DFT results

Zn4TaPN6 (Cm)
functional: hybrid DFT (HSE06)
cell volume per atom: 12 Å³/atom

K₂MgH₃F (Immm), (001)-plane biaxial strain: +2%
functional: DFT (LDA)
cell volume per atom: 15 Å³/atom

LaScGa2 (Cmmm)
functional: DFT (r2SCAN)
cell volume per atom: 22 Å³/atom

ordered Mg₀.₇₅Zn₀.₂₅O (P4/nmm)
functional: SevenNet-0 (machine-learned potential)
cell volume per atom: 10 Å³/atom

wurtzite magnesium telluride (P6₃mc)
functional: PET-MAD-S 1.6+D3(BJ) (machine-learned potential)
cell volume per atom: 33 Å³/atom
expt.: volume = 32.42 Å³/atom (diffraction)

ZrSn3S7Se (P3m1)
functional: DFT (LDA)
cell volume per atom: 22 Å³/atom

Ti₃GaB (Pm-3m)
functional: optB88-vdW
cell volume per atom: 15 Å³/atom

LiCa₄Ga₃N₆ (Im-3m)
functional: DFT (LDA)
cell volume per atom: 15 Å³/atom